DFT results

Q: What does PBEsol give for Au4InSn (space group R3)?
A: The mean atomic volume is 19 Å3/atom.

Task: estimate the revPBE result for Fe6 Ge6 Nb1 (space group #191) (collinear AFM, moments changing sign from one (0001) plane to the next).
Answer: mean atomic volume 14 Å3/atom
When Fe6 Ge6 Nb1 (P6/mmm) is measured, the volume is 13.40 Å³/atom (diffraction).

Q: What does LDA give for CuO2 (space group Cmcm) (at 5 GPa)?
A: The mean atomic volume is 8 Å3/atom.
Experimentally, CuO2 (Fmmm) at ambient pressure has a volume of 18.93 Å³/atom (diffraction).

Q: What does PBEsol give for Mo2 Nb1 Se4 (space group #12) (uniaxial strain ε = +2% along [001])?
A: The mean atomic volume is 18 Å3/atom.

Task: estimate the r²SCAN result for GeBiSbTe4 (space group I-4m2).
Answer: mean atomic volume 33 Å3/atom

Task: estimate the PBE result for Ag3 Ta1 (space group #221).
Answer: mean atomic volume 18 Å3/atom

Q: What does r²SCAN give for 1H-CaAlSi (space group P-6m2)?
A: The mean atomic volume is 22 Å3/atom.

Q: What does PET-OMat-S (machine-learned potential) give for Cd5STe4 (space group R3m) (+0.8% uniaxial strain along [11-20])?
A: The mean atomic volume is 34 Å3/atom.

Q: What does PBE give for Ni2SSe (space group P-6m2)?
A: The mean atomic volume is 14 Å3/atom.

Q: What does MEAM (force field) give for CrCo3 (space group R-3m)?
A: The mean atomic volume is 11 Å3/atom.

Q: What does PET-OMAD-S (machine-learned potential) give for TiTaNbN3 (space group P3m1)?
A: The mean atomic volume is 10 Å3/atom.

Task: estimate the PBE result for B4 Nb2 Sc1 V1 (space group #1).
Answer: mean atomic volume 11 Å3/atom

Task: estimate the optB88-vdW result for Pb5S2SeTe2 (space group I4mm).
Answer: mean atomic volume 32 Å3/atom

Task: estimate the MACE-MPA-0 (machine-learned potential) result for Mo1 N4 Zr3 (space group #65) (under 12 GPa).
Answer: mean atomic volume 11 Å3/atom

Q: What does TPSS give for L12 TiPt3 (space group Pm-3m)?
A: The mean atomic volume is 15 Å3/atom.
When it is measured, the volume is 14.80 Å³/atom (diffraction).

Task: estimate the rSCAN result for Ba3 O9 Sn1 Zr2 (space group #164).
Answer: mean atomic volume 15 Å3/atom